Simulation summary

| compound | space group | case | theory | remark | result | measured |
|---|---|---|---|---|---|---|
| nitratine (NaNO3) | - | Hg-on-Na substitution, on 1 of 8 sublattice sites | DFT (PBE) | - | ΔE_sub 4.22 eV | - |
| Ti2HfCN2 | Imm2 | - | DFT (PBEsol) | - | average DOS within approximately ±0.4 eV of the Fermi level 0.340 states/eV per atom | - |
| ReWS4 | Pm | sheet, 2 layers | PBE+D3(BJ) | - | work function Φ 4.26 eV | - |
| Zr2TiN3 | I4/mmm, tetragonal | - | DFT (PBE) | - | average DOS within approximately ±0.4 eV of the Fermi level 0.397 states/eV per atom | - |
| (10-11)-oriented PdNi surface | R-3m, rhombohedral | film thickness 4.6 Å | DFT (PBE) | - | average nearest-neighbor distance ⟨dNN⟩ 2.489 Å; slab thickness between the outermost nuclei 3.772 Å; shortest interatomic distance d_min 2.415 Å | - |
| Pt3Al | Pm-3m | - | DFT (PBE) | - | average DOS within approximately ±0.4 eV of the Fermi level 0.610 states/eV per atom | - |
| C15 NaAu2 | - | neutral vacancy on the Na sublattice, cell size N_atoms = 24 | DFT (PBEsol) | - | average DOS within approximately ±0.4 eV of the Fermi level 0.260 states/eV per atom | - |
| CoNi3Si8 | Cmmm, orthorhombic | neutral vacancy on the Si sublattice (next to 4 Ni), cell size N_atoms = 24 | DFT (PBEsol) | - | average outward displacement of the defect's nearest neighbors 0.033 Å; maximum host-atom displacement 0.060 Å | - |
| ScHO2 | Cmc21, orthorhombic | - | rev-vdW-DF2 | - | unit cell dimension a 3.254 Å; cell length b 12.88 Å; cell length c 4.039 Å; crystal density 3.059 g/cm³; average nearest-neighbor distance ⟨dNN⟩ 1.544 Å; average layer-to-layer distance 6.442 Å | ScHO2 (orthorhombic, Cmcm): density = 3020 kg/m³ |
| (010)-oriented HfZrO4 surface | Pc, monoclinic | film thickness 5.0 Å | MACE-MPA-0+D3(BJ) (machine-learned potential) | - | surface energy per unit area 1.70 J m-2 | - |
| NiCu2 | Immm, orthorhombic | - | DFT (PBEsol) | - | average vF 4.787 10⁵ m/s | - |
| Hf2ZrS6 | - | isolated sheet | DFT (PBEsol) | - | ionization energy 6.33 eV | - |
| RuCoAl2 | Fm-3m, cubic | neutral vacancy on the Al sublattice, 32-atom supercell, referenced to the pure elements | PET-OMat-S (machine-learned potential) | - | defect formation energy 4.04 eV | - |
| TaNb3Se8 | P2/m, monoclinic | neutral vacancy on the Se sublattice (site 2 of 4), 24-atom supercell, referenced to the pure elements | WC | doubtful: it includes the strain energy of another functional's geometry | defect formation energy 3.01 eV | - |
| TiNbSiGe | Cm, monoclinic | neutral vacancy on the Ge sublattice, cell size N_atoms = 32 | r2SCAN meta-GGA | - | average outward displacement of the defect's nearest neighbors -0.086 Å; maximum host-atom displacement 0.261 Å | - |
| (001)-oriented monoclinic Co3Se4 surface | - | film thickness 10.6 Å | rSCAN | - | average DOS within approximately ±0.2 eV of the Fermi level 0.556 states/eV per atom; DOS spin polarization near EF -1.69 %; maximum spin magnetic moment on a single atom 1.354 μB | - |
| MoReSe4 | - | isolated sheet | r2SCAN meta-GGA | - | work function Φ 4.42 eV | - |
| Sr2LaRuO6 | R-3 | Ca substituting for La, 1 in 4 | DFT (PBEsol) | not the ground state | maximum spin magnetic moment on a single atom 1.377 μB | - |
| chalcopyrite CdGeP2 | I-42d | (110) surface, 6.1 Å film | r2SCAN meta-GGA | - | ionization energy 5.58 eV | - |
| Cs2SnPbI6 | Pmn21 | - | DFT (PBE) | - | crystal density 4.692 g/cm³; average nearest-neighbor distance ⟨dNN⟩ 3.338 Å; unit cell dimension a 4.854 Å; cell length b 10.89 Å; cell length c 18.12 Å; average nearest-neighbor distance around Pb (CN = 6) 3.285 Å | - |
| Sc2AlN3 | P21/m, monoclinic | neutral Sc-on-Al antisite, cell size N_atoms = 24 | r2SCAN meta-GGA | - | computed maximum gap around the Fermi energy 0.655 eV; computed energy separation between the highest filled and lowest empty states 0.655 eV | - |
| BaSrTa2N2O4 | I-42m, tetragonal | - | MACE-MPA-0 (machine-learned potential) | - | mean atomic volume 13.9 Å3/atom | - |
| (100)-oriented rutile VO2 surface | P42/mnm, tetragonal | film thickness 6.8 Å | PW91 | - | average DOS within approximately ±0.2 eV of the Fermi level 0.375 states/eV per atom; DOS spin polarization near EF 97.85 %; maximum spin magnetic moment on a single atom 1.456 μB | - |
| SiSn | Amm2 | (010) surface, 10.7 Å film, hydrogen-capped | DFT (PBE) | - | ionization energy 4.15 eV | - |
| Ni2In3 | P-3m1, trigonal | - | DFT (PBE) | doubtful: it includes the strain energy of another functional's geometry | E_f -0.17 eV atom⁻¹ | formation enthalpy = -104 kJ/mol (at 298 K) |
| PtNiSi | F-43m, cubic | - | DFT (PBE) | without LO-TO splitting | highest-frequency Γ mode without LO–TO splitting 355 1/cm | - |
| (11-20)-oriented HgZnS2 surface | P3m1, trigonal | film thickness 3.9 Å | DFT (PBE) | - | ionization energy 6.07 eV | - |
| α-GeSe | Pnma | sheet, 3 layers | HSE06@PBE | - | computed smallest valence-to-conduction band gap at the same k-point 1.441 eV | GeSe (Pnma): smallest direct gap = 1.52 eV (nanostructure, 4 layers, diffuse reflectance) |
| (100)-oriented orthorhombic PtSi surface | Pnma, orthorhombic | film thickness 14.0 Å | DFT (PBEsol) | - | work function Φ 5.07 eV | PtSi (Pnma): work function = 5.4 eV (approximate mid-value of reported values) |
| C | - | Si substituting for C in a sheet, 1 in 32 | DFT (PBEsol) | doubtful | EA 4.39 eV | - |
| SnSeTe | - | isolated sheet | DFT (PBE) | - | average DOS within approximately ±0.4 eV of the Fermi level 0.360 states/eV per atom | - |
| hexagonal Laves phase CaMg2 | - | - | r2SCAN meta-GGA | - | average DOS within approximately ±0.4 eV of the Fermi level 0.617 states/eV per atom | - |